DFT results

In experiments on TaC (Fm-3m), the volume is 11.04 Å³/atom (diffraction). r2SCAN+rVV10 predicts that rock-salt TaC [Fm-3m] has an average volume per atom of 11 A^3/atom.
r2SCAN meta-GGA predicts that La2MgGeO6 [R-3] has an average volume per atom of 12 A^3/atom.
r2SCAN meta-GGA predicts that Li10PbSi2O10 [C2/m] has an average volume per atom of 10 A^3/atom.
r2SCAN meta-GGA gives BaInGaH [P3m1] an average volume per atom of 24 A^3/atom.
DFT (PBEsol) predicts that Li2SnGeS4 [Cm] has an average volume per atom of 20 A^3/atom.
In experiments on LaBr2 (P63/mmc), the volume is 33.71 Å³/atom (diffraction). r2SCAN+rVV10 gives LaBr2 [I4/mmm] an average volume per atom of 29 A^3/atom.
r2SCAN+U predicts that ZnCo2O4 [P2/m] has an average volume per atom of 9 A^3/atom.
r2SCAN+D4 gives TaNbNF7 [P2_1] an average volume per atom of 15 A^3/atom.
r2SCAN meta-GGA gives Ni4Ga5 [C2/m] an average volume per atom of 13 A^3/atom.
Experimentally, La2ZnTiO6 (P21/c) has a volume of 12.33 Å³/atom (diffraction). r2SCAN meta-GGA gives double perovskite La2ZnTiO6 an average volume per atom of 12 A^3/atom.
r2SCAN meta-GGA gives RbSbF4 [P2_1/m] an average volume per atom of 18 A^3/atom.
r2SCAN meta-GGA gives Hf4PtAg [P4/mmm] an average volume per atom of 20 A^3/atom.